With DFT-PBEsol, we obtain for silver dicyanamide (AgC₂N₃) (Pnma) (pressurized to 6 GPa) a computed direct band gap of 2.904 eV.
With HSE06+D3, we obtain for C6H8N10O10 (P-1) a computed direct band gap of 3.594 eV.
With PBE0, we obtain for Au2AlBSe4 (I-4) a computed direct band gap of 1.972 eV.
With DFT-HSE06, we obtain for K2LiAg3V2O8 (P-4) (+2% biaxial strain in the (001) plane) a computed direct band gap of 3.041 eV.
Calculations on vacancy-ordered double perovskite Cs2PtCl6 (Fm-3m) (+1.6% uniaxial strain along [110]) with GW (G0W0@r2SCAN) yield a computed direct band gap of 4.561 eV. Experiment gives unstrained Cs2PtCl6 (Fm-3m) an optical gap of 2.16 eV (powder).
Calculations on lead metastannate (PbSnO₃) (I4/mcm) (-0.75% equibiaxial strain in (001)) with DFT-HSE06 yield a computed direct band gap of 3.817 eV, a total energy per atom referenced to zero strain of 1.430 meV per atom and a mean in-plane stress (negative in compression) of -2.055 GPa. In experiments on unstrained PbSnO3 (Fd-3m), the band gap is 2.8 eV (powder, UV-vis diffuse reflectance).
Calculations on CuAl3P2S2 (P-4m2) (on the lattice of CuAl3P2Se2) with ωB97X yield a computed direct band gap of 7.165 eV.
Calculations on InAl₂AsSb₂ (Cm) with DFT-HSE06 yield a computed direct band gap of 1.189 eV.